Simulation summary

crystal; symmetry; case; method; remark; result; observed
two layers of pseudomorphic Au on Ru(0001); -; -; r²SCAN+rVV10; the added element's arrangement is assumed; WF 5.34 eV; -
Cu(100) with 25% of its top-layer atoms replaced by In; -; -; r²SCAN+rVV10; the added element's arrangement is assumed; WF 4.52 eV; -
VSi2(10-10) slab; P6222; outer planes as cut: Si/Si2/V/Si2 at depths of 0.0/0.6/1.3/1.9 Å; optB88-vdW//rev-vdW-DF2; not checked against measurements; WF 4.72 eV; VSi2 (P6222): work function 3.2 eV (298 K)
Rh(111) with 25% of its top-layer atoms replaced by Cu; -; -; RPBE; the added element's arrangement is assumed; WF 4.84 eV; -
Ni2Si; Pnma; (011) surface, outer planes as cut: Si2/Si2/Ni2/Ni2 at depths of 0.0/0.9/1.1/1.9 Å, axes: 5.0 × 3.7 × 7.0 Å; optB88-vdW//rev-vdW-DF2; not checked against measurements; WF 4.99 eV; Ni2Si (Pnma): work function 4.79 eV (polycrystal)
VAl3; I4/mmm; (213) surface, outer planes as cut: Al/Al/Al/V at depths of 0.0/0.4/0.7/1.1 Å, axes: 3.8 × 3.8 × 8.3 Å; r²SCAN+rVV10//rev-vdW-DF2; not checked against measurements; WF 4.55 eV; -
Pt2Si(301) slab; I4/mmm; outer planes as cut: Si/Pt/Pt/Si at depths of 0.0/0.3/1.0/1.3 Å, axes: 4.0 × 4.0 × 6.0 Å; optB88-vdW//rev-vdW-DF2; not checked against measurements; WF 5.21 eV; Pt2Si (I4/mmm): work function 5.6 eV (approximate mid-value of reported values)
Al3Ni2(10-12) slab; P-3m1; outer planes as cut: Al/AlNi/AlNi/Al at depths of 0.0/0.7/1.3/2.0 Å, axes: 4.0 × 4.0 × 4.9 Å; optB88-vdW//rev-vdW-DF2; not checked against measurements; WF 4.42 eV; -
CoSi; P213; (210) surface, outer planes as cut: CoSi/CoSi/CoSi/Si at depths of 0.0/1.4/1.6/1.7 Å; optB88-vdW//rev-vdW-DF2; not checked against measurements; WF 4.64 eV; CoSi (P213): work function 4.87 eV (polycrystal)
Al(111); -; -; RPBE; -; WF 3.94 eV; -
Ta(110) with 25% of its top-layer atoms replaced by Si; -; -; r²SCAN+rVV10; the added element's arrangement is assumed; WF 4.42 eV; -
IrSi(011) slab; Pnma; outer planes as cut: Ir2/Ir2/Si2/Si2 at depths of 0.0/0.3/1.1/2.1 Å, axes: 5.6 × 3.3 × 6.3 Å; r²SCAN+rVV10//rev-vdW-DF2; not checked against measurements; WF 5.15 eV; IrSi (Pnma): work function 5.08 eV (photoemission in UHV)
W(110) with Co in a quarter of its top layer; -; -; PBEsol; the added element's arrangement is assumed; WF 4.74 eV; -
AlRu; Pm-3m; (2 -1 1) face, unreconstructed, vicinal to Al-ended (100), lowest-energy edge termination in PBEsol at midway chemical potentials, whose least coordinated atom is Al with 6 neighbours, stoichiometric; LDA on rescaled PBEsol geometries; not checked against measurements; WF 4.42 eV; -
TiAl3(101) slab; I4/mmm; outer planes as cut: Al/Ti/Al/Al at depths of 0.0/0.9/1.8/2.6 Å, axes: 3.8 × 3.8 × 8.6 Å; r²SCAN+rVV10//rev-vdW-DF2; not checked against measurements; WF 4.55 eV; -
WSi2; -; (3 3 -2) face, C11b structure, unreconstructed, vicinal to (110), third lowest-energy edge termination in PBEsol at midway chemical potentials, whose least coordinated atom is W with 5 neighbours, with 1 fewer Si atom per period than the crystal and its terraces would have; r²SCAN+rVV10 on rescaled PBEsol geometries; not checked against measurements; WF 4.05 eV; -
Nb; Im-3m; (6 5 -1) face, miscut from (110), without reconstruction; r²SCAN+rVV10 on rescaled PBEsol geometries; not checked against measurements; WF 4.41 eV; -
Mo3Si(211) slab; Pm-3n; outer planes as cut: Mo2Si2/Mo2/Mo2/Mo2Si2 at depths of 0.0/0.5/1.5/2.0 Å; RPBE//rev-vdW-DF2; not checked against measurements; WF 3.90 eV; -
CoSi2(221) slab; -; fluorite structure, unreconstructed, stoichiometric, vicinal to (111), terraces terminated by a complete Si-Co-Si trilayer, most stable edge termination in PBEsol at mid-range chemical potentials, lowest-coordinated atom 6-fold Co; RPBE on rescaled PBEsol geometries; not checked against measurements; WF 4.85 eV; -
RhSi; Pnma; (110) surface, outer planes as cut: Si/Si/Rh/Rh at depths of 0.0/0.4/0.8/0.9 Å, axes: 5.6 × 3.1 × 6.4 Å; rev-vdW-DF2; not checked against measurements; WF 4.79 eV; -
TiSi2; Fddd; (110) surface, outer planes as cut: Si2/Ti2/Si2/Si2 at depths of 0.0/0.7/1.4/2.1 Å, axes: 4.8 × 8.3 × 8.5 Å; rev-vdW-DF2; not checked against measurements; WF 4.35 eV; TiSi2 (Fddd): work function 4.53 eV (photoemission in ultrahigh vacuum)
TaSi2(10-10) slab; P6422; outer planes as cut: Ta2/Si/Si2/Ta at depths of 0.0/0.8/1.4/2.1 Å; r²SCAN+rVV10//rev-vdW-DF2; not checked against measurements; WF 4.10 eV; TaSi2 (P6222): work function 4.71 eV (298 K)
Al3Nb(110) slab; I4/mmm; D022 structure, 16.3 Å slab, relaxed in the 1×1 cell, cut between atomic planes 1.35 Å apart, with Al outermost on one side and Nb and Al on the other; r²SCAN; r2SCAN probably overstates the clean faces' magnetism; "WF (on the side cut with Al outermost) 3.97 eV; WF (on the side cut with Nb and Al outermost) 4.40 eV"; -
Mo(312) slab; Im-3m; miscut from (211), without reconstruction; RPBE on rescaled PBEsol geometries; not checked against measurements; WF 4.03 eV; Mo (bcc, Im-3m): work function 4.6 eV